Calculated properties

Al<sub>5</sub>Ba [#191]; DFT-r2SCAN; calculated band-gap energy 0.00 eV
ClOSb [#62]; DFT-HSE06; calculated band-gap energy 3.18 eV
AlGaPt<sub>2</sub>Ta<sub>2</sub> [#160]; DFT-HSE06; calculated band-gap energy 1.43 eV
ZnAgKAs4 [I-4m2, tetragonal]; DFT-HSE06; calculated band-gap energy 0.00 eV
Cd<sub>3</sub>Cl<sub>6</sub>S<sub>8</sub>Ti<sub>4</sub> [#147]; evGW0; calculated band-gap energy 1.39 eV
AgGaSeS [I212121]; DFT-HSE06; calculated band-gap energy 1.83 eV [observed: AgGaSeS (alloy, I-42d): band gap 2.33 eV (nanostructure, UV-vis absorption edge extrapolation)]
Ga<sub>2</sub>MgZr [#123]; DFT-r2SCAN; calculated band-gap energy 0.00 eV
CsNaTe<sub>2</sub>Zn [#15]; r²SCAN+rVV10; calculated band-gap energy 2.41 eV
Th<sub>3</sub>Y [#187]; DFT-PBEsol; calculated band-gap energy 0.00 eV
H<sub>3</sub>MoTi [#129]; DFT-r2SCAN; calculated band-gap energy 0.00 eV
Cu<sub>2</sub>Ga<sub>3</sub>Sc [#191]; DFT-r2SCAN; calculated band-gap energy 0.00 eV
cotunnite-type Cl<sub>2</sub>Sn [#62]; DFT-HSE06; calculated band-gap energy 3.94 eV [observed: band gap 3.9 eV]